Simulation summary

According to HSE, 4H-ZnS (external pressure of 7.5 GPa) (remark: doubtful: the cell may not be fully relaxed) has a cell parameter a of 3.724 Å, a cell parameter along the c axis of 12.20 Å, a density of 4.417 g/cc, an average distance from each atom to its closest neighbor of 2.282 Å, a smallest first-neighbour distance of zinc of 2.282 Å and a maximum first-shell bond length around zinc of 2.286 Å. When ZnS (4H, P63mc) at ambient pressure is measured, a = 3.814, c = 12.46 Å. When ZnS (phase not stated) at ambient pressure is measured, the density is 4.088 g/cm³ (single crystal, 300 K).

At the r²SCAN level, GaAlAsSb (Pmm2) (external pressure of 3 GPa) shows a cell parameter a of 4.127 Å, a b-axis lattice constant of 4.126 Å, a cell parameter along the c axis of 5.832 Å, a density of 4.906 g/cc, an average distance from each atom to its closest neighbor of 2.493 Å and a smallest first-neighbour distance of arsenic of 2.458 Å.

At the r²SCAN level, CrB4 (Immm) (-1.6% biaxial strain in the (001) plane) shows a cell parameter a of 2.803 Å, a b-axis lattice constant of 4.656 Å, a cell parameter along the c axis of 5.474 Å, a density of 4.427 g/cc, an average distance from each atom to its closest neighbor of 1.793 Å and a smallest first-neighbour distance of boron of 1.720 Å. In experiments on CrB4 (Immm), a = 2.866, b = 4.744, c = 5.477 Å (diffraction, on the paper's own axes). In experiments on unstrained CrB4 (orthorhombic, Pnnm), the density is 4.25 g/cm³.

At the GGA-PBEsol level, KAuS (Cmcm) shows a cell parameter a of 6.251 Å, a b-axis lattice constant of 7.865 Å, a density of 5.583 g/cc and an average distance from each atom to its closest neighbor of 2.601 Å. As measured, it has a = 6.304, b = 7.85, c = 6.52 Å (diffraction, on the paper's own axes).